Simulation summary

Crystal	Space group	Case	Method	Remark	Result	measured
Y6CuSe3S2	C2/m	(010) slab, 11.9 Å film	DFT-r2SCAN	-	density of states within about 0.2 eV of the Fermi level 0.287 states/eV per atom	-
Zr3NbS8	R-3m	neutral S vacancy (V(S)) (next to 1 Nb and 2 Zr), 24-atom cell, from the pure elements	DFT-HSE06	doubtful: it includes the strain energy of another functional's geometry	formation energy 3.04 eV	-
Fe2Pt2Pd5	C2/m	(001) slab, 7.8 Å film	HISS	-	magnetic moment 1.08 μB/atom	-
ZrS2I2	C2/m	free-standing 2D crystal, 4 layers	rVV10	-	cleavage energy 0.27 J/m2	-
MgRh2In	P4/mmm	neutral Mg vacancy, 32-atom cell	r2SCAN+SOC	-	density of states within about 0.4 eV of the Fermi level 0.443 states/eV per atom	-
α-NaSbS2	-	(001) slab, 5.7 Å film	DFT-HSE06	-	calculated band gap 1.86 eV	NaSbS2 (C2/c): optical gap = 1.73 eV (at room temperature, by diffuse reflectance, on a powder)
Ti6CN2O3	P-1	neutral C antisite on the N site (C(N)), 36-atom cell, from the pure elements	r2SCAN+rVV10	-	formation energy 1.50 eV	-
L12 Ni3Fe	Pm-3m	Mo-for-Ni substitution (Mo(Ni)), 1 in 24	DFT-r2SCAN	doubtful	density of states within about 0.4 eV of the Fermi level 0.661 states/eV per atom; spin polarisation near the Fermi level -53.69 %; net spin moment of the cell 38.65 μB; largest spin moment on one atom 3.126 μB	-
Nb2AlC MAX phase	P6_3/mmc	Bi-for-Nb substitution (Bi(Nb)), 1 in 16	r2SCAN+SOC	-	density of states within about 0.4 eV of the Fermi level 0.381 states/eV per atom	-
Co2B	I4/mcm	Zr substituting for Co, 1 in 16	DFT-PBEsol	-	lattice constant a 4.976 Å; lattice constant c 4.276 Å; mean distance from the doped site to its 15 nearest neighbours 2.550 Å; change in volume per atom 5.274 %	-
CdZn6Se3Te4	R3m	neutral Te vacancy (site 4 of 4), 42-atom cell, from the pure elements	SevenNet-l3i5 (machine-learned potential)	-	formation energy 2.68 eV	-
BaTa2O6	P4/mmm	neutral O vacancy (V(O)) (2-fold site), 36-atom cell	DFT-r2SCAN	-	mean outward shift of the defect site's first shell of neighbours 0.082 Å; largest shift of a host atom 0.082 Å	-
Ag2CuZn3	Cmmm	(010) slab, 12.6 Å film	DFT-r2SCAN	-	mean distance to the nearest neighbour 2.587 Å; distance between the film's outermost nuclei 10.86 Å; shortest distance between two atoms 2.507 Å	-
Mg2CdZn2Se5	I-4m2	(100) surface, 8.2 Å film	DFT-r2SCAN	-	surface energy 0.44 J/m2	-
BaSr2IrO6	C2/m	-	DFT-PBEsol	doubtful: two programs disagree under PBEsol	density of states within about 0.4 eV of the Fermi level 0.346 states/eV per atom; spin polarisation near the Fermi level 34.81 %; energy of mixing from Ba3IrO6 and Sr3IrO6 in the C2/m structure 54.97 meV/atom	-
Ge7Si	P-4m2	neutral Ge vacancy (V(Ge)) (site 3 of 4), 32-atom cell	DFT-r2SCAN	-	mean outward shift of the defect site's first shell of neighbours -0.237 Å; largest shift of a host atom 0.250 Å	-